{"compound": "FeHf29N40", "space_group": "C2/m", "method": "r²SCAN", "enthalpy of formation [eV per atom]": -1.78}
{"compound": "yttrium dialuminide", "space_group": "P6_3/mmc", "method": "r²SCAN", "enthalpy of formation [eV per atom]": -0.56, "expt.": "YAl2 (Fd-3m): formation enthalpy = -160 kJ/mol (give or take 0.026, at 298 K, by high-temperature Calvet calorimetry)"}
{"compound": "K2Zr3Te4", "space_group": "R3m", "method": "rev-vdW-DF2", "enthalpy of formation [eV per atom]": -0.82}
{"compound": "K2Ca3Rh9P7", "space_group": "P-6", "method": "r2SCAN+rVV10", "enthalpy of formation [eV per atom]": -0.80}
{"compound": "K2AuTaO4", "space_group": "P4/mmm", "method": "r²SCAN", "enthalpy of formation [eV per atom]": -2.19}
{"compound": "Ga23Ge2As11P12", "space_group": "P3m1", "system": "spin-unpolarized", "method": "HSE06", "enthalpy of formation [eV per atom]": -0.43}
{"compound": "La3MgO", "space_group": "Pm-3m", "method": "r2SCAN+rVV10", "enthalpy of formation [eV per atom]": -1.34}
{"compound": "CuNb2O6", "space_group": "Immm", "method": "r²SCAN", "enthalpy of formation [eV per atom]": -2.38}
{"compound": "CsTa14W20Sb4", "space_group": "P4/mmm", "method": "r²SCAN", "enthalpy of formation [eV per atom]": -0.07}
{"compound": "Na2Bi2HfTi2O10", "space_group": "P2_1/c", "method": "r2SCAN+rVV10", "enthalpy of formation [eV per atom]": -2.63}
{"compound": "PbY8Ta3O21", "space_group": "C2", "method": "r2SCANh", "enthalpy of formation [eV per atom]": -3.51}
{"compound": "Ba7Ca16HgBr48", "space_group": "P31m", "system": "no spin", "method": "r2SCAN0", "enthalpy of formation [eV per atom]": -2.37}
{"compound": "ThZr2O6", "space_group": "C2/m", "method": "HSE06", "enthalpy of formation [eV per atom]": -3.69}
{"compound": "AgGeH2SI3", "space_group": "Cc", "method": "HSE06", "enthalpy of formation [eV per atom]": -0.29}
{"compound": "Ti6WO15", "space_group": "P2_1/m", "method": "r2SCAN+rVV10", "enthalpy of formation [eV per atom]": -3.16}
{"compound": "Ba2La2Sb3", "space_group": "I2_13", "method": "r2SCAN+rVV10", "enthalpy of formation [eV per atom]": -1.33}
{"compound": "Li7Sr8Mg3Ga8Al14N31", "space_group": "P1", "method": "r²SCAN", "enthalpy of formation [eV per atom]": -1.10}
{"compound": "pyrite-type nickel fluoride", "method": "r2SCAN+U", "enthalpy of formation [eV per atom]": -2.27, "expt.": "NiF2 (P42/mnm): formation enthalpy = -651.4 kJ/mol (298 K)"}
{"compound": "ordered In2Se1.5S1.5", "space_group": "P3m1", "method": "r2SCAN+rVV10", "enthalpy of formation [eV per atom]": -0.71}
{"compound": "MoRe16OsAs42", "space_group": "Cm", "method": "r2SCAN+rVV10", "enthalpy of formation [eV per atom]": -0.12}
{"compound": "Hf2SnSiO8", "space_group": "I-42m", "method": "r²SCAN", "enthalpy of formation [eV per atom]": -3.01}
{"compound": "Li2Rh3Sn", "space_group": "P-3m1", "method": "r2SCAN+rVV10", "enthalpy of formation [eV per atom]": -0.32}
{"compound": "MoRuBi4", "space_group": "P2_12_12", "method": "r2SCAN+rVV10", "enthalpy of formation [eV per atom]": 0.24}
{"compound": "Mg6GeO8", "space_group": "Cmmm", "method": "HSE06", "enthalpy of formation [eV per atom]": -2.60}